When Pb1 S3 V1 (space group Cmc2$_1$) is calculated with WC, the maximum spin magnetic moment on a single atom is 0.879 μ_B.

We ran HSE06 on C$_{10}$H$_{14}$FeN$_4$O$_{12}$ (space group P-1) (at 4 GPa) and found that its maximum spin magnetic moment on a single atom is 3.597 μ_B.

We ran PBEsol on Cu1 O3 Ti1 (space group P-1) and found that its maximum spin magnetic moment on a single atom is 0.509 μ_B.

We ran HISS on Cd1 Mn3 Se2 Te2 (space group R3m) (at 2 GPa) (remark: not the ground state) and found that its maximum spin magnetic moment on a single atom is 4.621 μ_B.

When AgNiRhCl6 (space group P-31m) is calculated with rev-vdW-DF2, the maximum spin magnetic moment on a single atom is 1.405 μ_B.

We ran PBEsol+SOC on wurtzite MnS (parallel spin configuration) and found that its maximum spin magnetic moment on a single atom is 4.283 μ_B and its largest magnitude of the atomic orbital moment μ$_L$ is 0.004 μ_B. As measured, MnS (wurtzite, P63mc) has an ordered moment of 5 μB (for Mn).

When Co3 F6 Na1 O2 (space group P2$_1$/c) is calculated with r²SCAN, the maximum spin magnetic moment on a single atom is 3.080 μ_B.

We ran r²SCAN on Rb2FeSe2O6 (space group R-3m) (on the lattice of K2FeSe2O6) and found that its maximum spin magnetic moment on a single atom is 3.579 μ_B.

We ran r²SCAN on Co1 O6 Pd1 Sr1 (space group P-31m) and found that its maximum spin magnetic moment on a single atom is 1.143 μ_B.

We ran PBEsol+SOC on Ba1 O6 Rh1 Ta1 (space group P312) and found that its maximum spin magnetic moment on a single atom is 1.017 μ_B and its largest magnitude of the atomic orbital moment μ$_L$ is 0.036 μ_B.

We ran r2SCAN+D3(BJ) on C$_4$H$_{16}$Cl$_4$FeN$_2$ (space group P2$_1$/c) (at 2 GPa) and found that its maximum spin magnetic moment on a single atom is 3.464 μ_B.

When Cl2 Mn1 O2 Sn2 (space group C2/m) (parallel spin configuration) is calculated with B3LYP, the maximum spin magnetic moment on a single atom is 4.511 μ_B.

When Cr1 Ir5 (space group Cmmm) (++− spin pattern) is calculated with MS-PBEl, the maximum spin magnetic moment on a single atom is 1.755 μ_B.

When Pd2 Pu1 Si2 (space group I4/mmm) (biaxial ε$_∥$ = +0.8%, (110) plane) is calculated with PBEsol (remark: doubtful: the result may have an error that comes from the set-up or the analysis), the maximum spin magnetic moment on a single atom is 4.840 μ_B.

We ran HSE12s on α-Fe$_2$O$_3$ (space group R-3c) (at 2.5 GPa) (remark: doubtful: the result may owe much to the strain of another method's geometry) and found that its maximum spin magnetic moment on a single atom is 1.033 μ_B. When Fe2O3 (R-3c) at ambient pressure is measured, the ordered moment is 4.6 μB (for Fe).

When Fe1 I1 O2 (space group C2/m) is calculated with HSE06, the maximum spin magnetic moment on a single atom is 4.185 μ_B.

We ran PBEsol+SOC on Cl1 Eu1 H1 (space group P4/nmm) and found that its maximum spin magnetic moment on a single atom is 6.599 μ_B and its largest magnitude of the atomic orbital moment μ$_L$ is 0.131 μ_B.

We ran r2SCAN0 on Gd1 K1 S1 Se1 (space group P2/m) and found that its maximum spin magnetic moment on a single atom is 7.045 μ_B.

When Li2NiBr5 (space group Cm) (+0.8% biaxial strain in the (010) plane) is calculated with HSE12, the maximum spin magnetic moment on a single atom is 1.153 μ_B.

When Hg3 Mn1 Se4 (space group P-43m) (+1% biaxial strain in (111), no Poisson relaxation) is calculated with HSEsol, the maximum spin magnetic moment on a single atom is 4.445 μ_B.

When Cu1 O6 V2 (space group Amm2) is calculated with PBEsol, the maximum spin magnetic moment on a single atom is 0.594 μ_B. Measurements on Cu1 O6 V2 (triclinic, P-1) find an ordered moment of 0.7 μB (for Cu, 0 K, powder neutron diffraction with NMR extrapolation).

When C$_{12}$H$_{12}$Br$_2$Cl$_2$CuN$_2$ (space group P-1) is calculated with LDA, the maximum spin magnetic moment on a single atom is 0.000 μ_B.

We ran rev-vdW-DF2 on Mg2MnCl6 (space group C2/m) (spins alternating (110) planes) and found that its maximum spin magnetic moment on a single atom is 4.407 μ_B and its energy difference ΔE with respect to the ferromagnetically initialised state is -10.88 meV per Mn atom.

We ran r²SCAN on Hf2 O5 Ti1 (space group Cmc2$_1$) (at 2 GPa) and found that its maximum spin magnetic moment on a single atom is 1.311 μ_B.

When Fe2P2O7 (space group P21/c) is calculated with PBEsol+U, the maximum spin magnetic moment on a single atom is 3.721 μ_B.

When Y2MnZrS6 (space group R3) (+1.6% biaxial strain in the (10-10) plane) is calculated with LDA, the maximum spin magnetic moment on a single atom is 4.324 μ_B.

We ran r²SCAN on Co2 O6 Sc1 Ta1 (space group R3) (remark: doubtful: the cells may be in different spin or electronic states, so their differences needn't come from the stated change) and found that its maximum spin magnetic moment on a single atom is 2.409 μ_B.

When VInO3 (space group P63/mmc) is calculated with r²SCAN, the maximum spin magnetic moment on a single atom is 1.922 μ_B and the median energy of optical transitions is 6.047 eV.

When F1 Mn1 N1 (space group Pmn2$_1$) is calculated with LAK, the maximum spin magnetic moment on a single atom is 2.624 μ_B.

We ran mTASK on Cr5 Rb1 S8 (space group C2/m) (+1.5% biaxial strain in (001), no Poisson relaxation) and found that its maximum spin magnetic moment on a single atom is 3.442 μ_B.

We ran WC on Ba1 Mo1 O6 P1 (space group P312) and found that its maximum spin magnetic moment on a single atom is 0.738 μ_B.

We ran GAM on Cl4 Cs2 F2 Mn1 (space group I4/mmm) and found that its maximum spin magnetic moment on a single atom is 3.134 μ_B, its magnetocrystalline anisotropy energy E$_{MCA}$ (positive favors an easy axis) is -0.015 meV/atom, its MAE density (easy axis if positive) is -0.092 MJ/m³ and its atomic orbital magnetic moment (most magnetic element) is 0.003 μ_B.